CrPt$_{5}$P in P4/mmm (spins up-up-down) was studied in PBEsol, where its calculated E$_{gap}$ equals 0.00 eV.
Within DD-RSH-CAM, GeSiO3 in P2/c is found to have a calculated E$_{gap}$ of 5.66 eV.
TaZnAl$_{2}$ in I$\bar{4}$m2 was studied in HSE12s, where its calculated E$_{gap}$ equals 0.00 eV.
Co$_{3}$Ga in Immm was studied in PBEsol, where its calculated E$_{gap}$ equals 0.00 eV.
Zr$_{4}$Ru$_{8}$SnGe$_{3}$ in Pm$\bar{3}$m was studied in HSE06, where its calculated E$_{gap}$ equals 0.62 eV.
MgVCo$_{4}$Ga$_{2}$ in P4/mmm (on the lattice of MgVRh4Ga2) was studied in LDA, where its calculated E$_{gap}$ equals 0.00 eV.
LiIn$_{2}$AsS$_{2}$ in I$\bar{4}$m2 was studied in HSE06, where its calculated E$_{gap}$ equals 1.57 eV.
Within PBEsol+DMFT, Hf4Zr2FeAs2 in Amm2 (-3% uniaxial strain along [010]) is found to have a calculated E$_{gap}$ of 0.00 eV.
Within B3PW91, SnAsS$_{3}$ in C2/m is found to have a calculated E$_{gap}$ of 2.12 eV.
Within r2SCAN, CsRbReO$_{4}$ in I$\bar{4}$ is found to have a calculated E$_{gap}$ of 1.07 eV.
FeCo$_{3}$Pt in P2$_{1}$/m (at 4 GPa) was studied in HSE06, where its calculated E$_{gap}$ equals 0.00 eV.
Within HSE12, Sc$_{3}$GeN in Pm$\bar{3}$m is found to have a calculated E$_{gap}$ of 0.00 eV.
Ti$_{2}$BiSb$_{3}$ in Fmm2 (+1% biaxial strain in the (001) plane, other dimensions held) was studied in GAM, where its calculated E$_{gap}$ equals 0.00 eV.
As measured, SrNb2O6 (P21/c) has a band gap of 4.18 eV (powder, UV-vis diffuse reflectance absorption edge). Within DD-r2SCANH, SrNb$_{2}$O$_{6}$ (strontium metaniobate) in P$\bar{3}$1m is found to have a calculated E$_{gap}$ of 6.27 eV.
C4H6N2S2Sn in Pmmn (at 3 GPa) was studied in r2SCAN+rVV10+SOC, where its calculated E$_{gap}$ equals 3.84 eV.
Within HSE06, Hf$_{7}$Ni$_{6}$ in R$\bar{3}$m is found to have a calculated E$_{gap}$ of 0.00 eV.
Within LC-ωPBE, Cd$_{4}$SSe$_{2}$Te in Amm2 is found to have a calculated E$_{gap}$ of 5.62 eV.
PbSi$_{5}$Ge$_{6}$ in P3m1 (at 1.5 GPa) was studied in HISS+SOC, where its calculated E$_{gap}$ equals 0.00 eV.
Within HSE06, DyPtPb in F-43m (on the lattice of DyAuPb) is found to have a calculated E$_{gap}$ of 0.00 eV.
Sn$_{3}$PbO$_{8}$ in Pm (+1% biaxial strain in the (001) plane) was studied in LDA, where its calculated E$_{gap}$ equals 0.37 eV.
SnSTe in P2/m was studied in LAK, where its calculated E$_{gap}$ equals 0.00 eV.
Within LDA, LiMgNiPb in F-43m is found to have a calculated E$_{gap}$ of 0.00 eV.
ZnInAsSe in R3m (+4.5% biaxial strain in the (0001) plane) was studied in HSEsol, where its calculated E$_{gap}$ equals 0.71 eV.
InGeP in P6$_{3}$mc was studied in PBEsol+SOC, where its calculated E$_{gap}$ equals 0.00 eV.